2H-tungsten disulfide [P63/mmc, hexagonal], under biaxial strain of +1.5% in the (0001) plane by GFN1-xTB (tight binding) → hole eff. mass (directional harmonic avg.) 0.595 m0, total energy per atom referenced to zero strain 5.552 meV/atom, mean in-plane normal stress in the tension-positive convention 3.385 GPa [measured: WS2 (single layer, P63/mmc): hole mass 0.4 m_e (monolayer, film, 110 K, ARPES)]
S3SeW2, sheet, strained +4% along both in-plane axes by PBE → hole eff. mass (directional harmonic avg.) 1.339 m0, total energy per atom referenced to zero strain 45.43 meV/atom, mean normal membrane stress (tension positive) 5.711 N/m
ZrNCl [R-3m], -4.5% biaxial strain in the (0001) plane, other dimensions held by r2SCAN → hole eff. mass (directional harmonic avg.) 0.696 m0
MoS6W2, sheet by PBE (remark: doubtful) → hole eff. mass (directional harmonic avg.) 2.374 m0
AlIn3N7Sc3 [Cm, monoclinic], under biaxial strain of +2% in the (001) plane by PBE (remark: doubtful) → hole eff. mass (directional harmonic avg.) 0.929 m0
S4SeZn5 [R3m, rhombohedral], at 6 gigapascals by PBE+D4 → hole eff. mass (directional harmonic avg.) 0.404 m0
vacancy-ordered double perovskite cesium hexachlorostannate [Fm-3m, cubic], +1.6% [001] uniaxial strain by r2SCAN+D3(BJ) (remark: doubtful) → hole eff. mass (directional harmonic avg.) 1.692 m0
Li5AgO2S [P4/mmm], +1.5% uniaxial strain along [100] by optB88-vdW (remark: doubtful) → hole eff. mass (directional harmonic avg.) 1.199 m0
ReS4V, sheet, strained +1% along both in-plane axes by AM05 → hole eff. mass (directional harmonic avg.) 2.852 m0, total energy per atom referenced to zero strain 2.856 meV/atom, mean normal membrane stress (tension positive) 1.602 N/m
cesium strontium bromide (CsSrBr3) [Pnma, orthorhombic] by PBEsol (remark: doubtful) → hole eff. mass (directional harmonic avg.) 5.815 m0
BaCaIP [Pmm2, orthorhombic] by PBEsol (remark: doubtful) → hole eff. mass (directional harmonic avg.) 1.086 m0
O6SnSr2Zr [Fm-3m, cubic] by mBJ (remark: doubtful) → hole eff. mass (directional harmonic avg.) 1.473 m0
HfNiPb [F-43m, cubic] by PBE (remark: doubtful: the gap is so narrow that the bands may be inverted) → hole eff. mass (directional harmonic avg.) 0.455 m0
AgCl2Li [Pmn21, orthorhombic] by PBE → hole eff. mass (directional harmonic avg.) 1.941 m0, polycrystalline shear modulus in the Voigt-Reuss-Hill approximation 5.87 GPa, Young's modulus (Voigt–Reuss–Hill average) 16.29 GPa, Voigt-Reuss-Hill Poisson ratio ν_VRH 0.388, longitudinal wave velocity of the polycrystalline aggregate 3.163 km s⁻¹
ReTe4V, sheet by LDA → hole eff. mass (directional harmonic avg.) 1.275 m0
HfPtS4 [P2/m, monoclinic] by rev-vdW-DF2 (remark: doubtful) → hole eff. mass (directional harmonic avg.) 0.664 m0
yttrium oxide (Y2O3) [R-3c, rhombohedral] by RPBE (remark: doubtful) → hole eff. mass (directional harmonic avg.) 2.259 m0
AlIn2N5Sc2 [Imm2, orthorhombic], applied [100]–[010] shear of +6.75% by PBE → hole eff. mass (directional harmonic avg.) 0.447 m0, total energy per atom referenced to zero strain 23.88 meV/atom, shear stress σ_s 9.750 GPa
NaSc2NbO6 [P4mm] by PBE (remark: doubtful) → hole eff. mass (directional harmonic avg.) 1.671 m0
BaO6PbSnTi [P42/mmc, tetragonal], -2.4% [001] uniaxial strain, lateral dimensions fixed by RPBE (remark: doubtful) → hole eff. mass (directional harmonic avg.) 1.427 m0
AuCl4In [R-3m, rhombohedral] by PBE+D3(BJ) → hole eff. mass (directional harmonic avg.) 2.053 m0
AsF6KRb2 [Fm-3m, cubic], applied [001]–[110] shear of +2.25% by LDA (remark: doubtful) → hole eff. mass (directional harmonic avg.) 1.832 m0
Al2GeO7Si [Cm, monoclinic] by WC (remark: doubtful) → hole eff. mass (directional harmonic avg.) 1.880 m0
Mg3SeTe2 [Imm2] by PBEsol+D3(BJ) (remark: doubtful) → hole eff. mass (directional harmonic avg.) 0.758 m0